Calculated properties

compound	symmetry	system	experiment	method	calculated band gap [eV]
Cu2InAlO4	P2/m	+1% biaxial strain in the (100) plane	-	PBEsol+U	1.23
TiRh3	Pm-3m	(110) biaxial strain, ε = +3.6%	unstrained TiRh3 (Pm-3m): band gap = 0 eV (a metal, no gap)	PBEsol	0.00
ZrSe3	Cmcm	-	ZrSe3 (P21/m): optical gap = 1.1 eV (for indirect transitions, at room temperature, from a Tauc plot of absorption, on a single crystal)	LDA	0.23
Pb3CdSe2Te2	R-3m	-0.75% biaxial strain in the (11-20) plane	-	B3PW91	1.36
zinc-blende SiGe	-	-	Si0.5Ge0.5 (alloy, amorphous): optical gap = 1.45 eV (film, hydrogenated a-Si,Ge:H, about 50 at.% Ge, glow discharge, Tauc plot)	r2SCAN	0.77
Ag2CdSnS4	Ama2	-	-	GW (G0W0 from HSE06)	1.17
AlGaWO6	P-31c	-	-	r2SCAN	2.81
BaS (barium sulfide)	Pm-3m	at 3 gigapascals	BaS (Fm-3m) at ambient pressure: band gap = 3.78 eV	DD-r2SCANH	2.71
CoAg2AuIn2	P3m1	-	-	r2SCAN	0.00
CrB-type scandium monosilicide	-	at 8 gigapascals	ScSi (Cmcm) at ambient pressure: band gap = 0 eV (metallic, no gap)	vdW-DF	0.00
CoNi4Fe3	I4/mmm	on the lattice of CoPt4Fe3	-	HSE06	0.00
C6H8N2O2	P21/c	at 2 gigapascals	-	DD-RSH-CAM	4.44